Simulation summary

formula, space group, system, functional, remark, result, experiment
B2 RuTi, Pm-3m, "(110) face, d_slab = 13.1 Å", revPBE, -, work function 4.26 eV, -
CdAl2S4, I41/amd, "Se atom occupying a S lattice site, substituted fraction x = 1/16", vdW-DF, doubtful: it includes the strain energy of another functional's geometry, substitution energy 0.63 eV, -
CsBrF4, C2/m, "S atom occupying a Br lattice site (site 2 of 2), substituted fraction x = 1/4", DFT-PBEsol, doubtful, substitution energy -0.86 eV, -
K4ZnAs2, R-3m, "(11-20) face, d_slab = 5.7 Å", PBE0@PBE, -, computed band gap 1.73 eV, -
rutile SnO2, -, -, PET-OMAD-S (machine-learned potential), -, volume 12.2 Å³/atom, volume 11.91 Å³/atom (diffraction)
MoB4, Immm, -, DFT-PBEsol, -, density of states within about 0.4 eV of the Fermi level 0.099 states/eV per atom, -
Ga3PAsSb, P3m1, "(11-20) face, d_slab = 8.2 Å", DFT-PBE, -, ionization energy 4.87 eV, -
ordered W0.5Mo0.5Ge0.5Si1.5, P4mm, "Ga atom occupying a Ge lattice site, substituted fraction x = 1/4", DFT-PBE, -, substitution energy -0.11 eV, -
ordered Sn0.2Si0.8C, I-4m2, "neutral C-site vacancy (site 1 of 3), 50-site supercell", DFT-PBE, -, net spin moment of the cell 2 μB; largest spin moment on one atom 0.115 μB, -
Mo2WSn6, C222, -, PET-OMAD-S (machine-learned potential), -, shear modulus (Hill average) 69.09 GPa; Young's modulus (Hill average) 177.6 GPa; highest zone-centre vibration of the computed cell 211.5 cm⁻¹; energy of mixing from MoSn2 and WSn2 in the P6222 structure -0.841 meV/atom; Poisson's ratio (Hill average) 0.285; longitudinal speed of sound in a polycrystal 4.673 km/s, -
β-HgS, F-43m, "(110) face, d_slab = 10.4 Å", DFT-PBEsol, -, ionization energy 5.51 eV, HgS (phase not stated): ionisation energy 5.9 eV (photoelectric threshold)
Sn2GeSe6, -, sheet, HSEsol, -, electron affinity 5.24 eV, -